{"compound": "PtCr3AsP", "space_group": "Pmc21, orthorhombic", "method": "PBE", "highest spin magnetic moment among all atomic sites [Bohr magnetons]": 2.480}
{"compound": "Bi6AlIn5", "space_group": "P-4m2, tetragonal", "method": "LDA", "remark": "without LO-TO splitting", "highest Γ-point phonon frequency [1/cm]": 187}
{"compound": "SrCdF4", "space_group": "R-3m", "method": "PBEsol", "ε(0)": 8.7}
{"compound": "beta′-RuNb", "system": "at 3 GPa", "method": "optB88-vdW", "mean atomic volume [Å³ per atom]": 15.9, "experiment": "RuNb (P4/mmm) at ambient pressure: volume 15.21 Å³/atom (diffraction)"}
{"compound": "ScIn3N4", "space_group": "Pm-3m", "method": "PET-OMAD-S (machine-learned potential)", "Voigt–Reuss–Hill shear modulus [GPa]": 108.2, "Young's modulus (Voigt–Reuss–Hill average) [GPa]": 271.3, "stiffness matrix element C11 [GPa]": 300.2, "stiffness matrix element C12 [GPa]": 124.7, "stiffness matrix element C44 [GPa]": 124.5, "Poisson's ratio νH in the Hill approximation": 0.253}
{"compound": "LaB6", "space_group": "Pm-3m, cubic", "system": "+1.5% shear strain between [110] and [001]", "method": "PET-OMat-S (machine-learned potential)", "lowest q = 0 optical phonon frequency ν_opt (minus sign if imaginary) [1/cm]": 160.1}
{"compound": "CoSi", "space_group": "Fm-3m, cubic", "method": "PBE", "mean atomic volume [Å³ per atom]": 12.7}
{"compound": "SnSe", "space_group": "Fm-3m, cubic", "system": "on the lattice of GeSe", "method": "r2SCAN", "B0 [GPa]": 117, "experiment": "unstrained SnSe (alpha-SnSe, GeS type, orthorhombic Pnma): bulk modulus 31.1 GPa (synchrotron powder XRD in DAC)"}